Computed values

We ran HSE on SnS2 [I-42d] and found that its computed electronic band gap is 2.79 eV. Measurements on SnS2 (hexagonal, P-3m1) find a band gap of 2.3 eV. When KLiSi2O5 [P21] is calculated with GW (G0W0@r2SCAN), the computed electronic band gap is 8.52 eV. When CdGe16P32Zn15 [No. 82] is calculated with HSE, the computed electronic band gap is 1.90 eV. When Sr-gehlenite (Al2O7SiSr2) [No. 35] is calculated with HSE, the computed electronic band gap is 5.84 eV. Experimentally, Al2O7SiSr2 (tetragonal, P-421m) has an optical gap of 5.72 eV (powder, host absorption edge, undoped, diffuse reflectance). We ran HSE on NaCl·2H2O [P21/c] and found that its computed electronic band gap is 6.63 eV. We ran r²SCAN on ScTi15N8 [Imm2] and found that its computed electronic band gap is 0.00 eV. We ran r2SCAN+rVV10 on Ba5Bi5In4 [No. 104] and found that its computed electronic band gap is 0.00 eV. In the lab, it shows a band gap of 0 eV (a metal, no gap). When CaGeP3Rh6 [No. 187] is calculated with r²SCAN, the computed electronic band gap is 0.00 eV. When CdMg2S4Zn [No. 121] is calculated with HSE, the computed electronic band gap is 3.44 eV. We ran HSE on Ba2GeP2 [No. 14] and found that its computed electronic band gap is 0.95 eV. We ran r²SCAN on Fe14MnSi [No. 221] and found that its computed electronic band gap is 0.00 eV. When IrZn [No. 187] is calculated with r²SCAN, the computed electronic band gap is 0.00 eV.